| Crystal | Space group | System | Theory | Remark | V/N [Å³/atom] | experiment |
|---|---|---|---|---|---|---|
| Pb4MnSe2Te3 | I4mm | - | DFT-r2SCAN | not the ground state | 31.1 | - |
| AgMg₂Br₅ | Cmcm, orthorhombic | - | PBE0-1/3 | - | 27.9 | - |
| WNbGe₂Si₂ | C2/m, monoclinic | (001)-plane biaxial strain: +1.6% | PET-MAD-S 1.6 (machine-learned potential) | - | 15.1 | - |
| Ru₂LaGe | Cmcm, orthorhombic | - | DFT-PBEsol | - | 19.3 | - |
| CoIr₂MgC | P4/mmm, tetragonal | - | MS2 | - | 12.6 | - |
| TaCu2 | Fmmm | - | DFT-PBEsol | doubtful: it relaxed to a cell whose proportions differ from the given one's by over 8% | 13.5 | - |
| Cu₂SrO₄ | I4₁/a, tetragonal | - | PBEsol+D3(BJ) | - | 11.7 | - |
| RhAl3 | P63/mmc | - | DFT-PBEsol | - | 15.1 | - |
| C₂F₆Se | P2₁/m, monoclinic | 4.5 GPa | rev-vdW-DF2 | doubtful: two programs disagree under rev-vdW-DF2 | 11.7 | - |
| Ga₃CuAgNi₃ | Pmm2, orthorhombic | - | DFT-PBEsol | - | 12.8 | - |
| cubic strontium stannate | - | - | LAK | - | 13.7 | SrSnO3 (Pnma): volume = 13.07 Å³/atom (diffraction) |
| NiFeMo₆Nb₈ | Fmmm, orthorhombic | 9 GPa | DFT-r2SCAN | - | 15.5 | - |
| YZnIn | P-6m2 | - | DFT-r2SCAN | - | 22.6 | - |
| Y₂SbTe | Imma, orthorhombic | - | DFT-r2SCAN | - | 29.6 | - |
| RuTe₅ | Cmmm, orthorhombic | - | DFT-PBEsol | - | 27.3 | - |
| Sn₂MgLu | P4/nmm, tetragonal | - | DFT-r2SCAN | - | 24.1 | - |
| B11 AuTi | - | (001)-plane biaxial strain: +1% | PET-OMat-S (machine-learned potential) | - | 17.3 | unstrained AuTi (Pm-3m): volume = 17.23 Å³/atom (diffraction) |
| Ba3Y2MoO9 | P-3m1 | - | DFT-r2SCAN | - | 15.5 | - |
| Na₂TeF₆ | P3̄1c, trigonal | - | DFT-PBEsol | - | 15.3 | - |
| Cu₄PtCo₃ | P2/m, monoclinic | (001)-plane biaxial strain: +0.8% | DFT-PBEsol | - | 11.6 | - |
| Ge3Si3N8 | R3 | +1.5% uniaxial strain along [0001] | PET-MAD-S 1.6 (machine-learned potential) | - | 10.5 | - |
| Al₃ScN₄ | P4̄3m, cubic | - | DFT-HSE06 | - | 11.3 | - |
| AuIr₃Y₄ | P4/mmm, tetragonal | - | DFT-r2SCAN | - | 20.7 | - |
| L12 Rh₃V | - | (001)-plane biaxial strain: +0.8% | PET-MAD-S 1.6 (machine-learned potential) | - | 13.5 | unstrained Rh3V (Pm-3m): volume = 13.55 Å³/atom (diffraction) |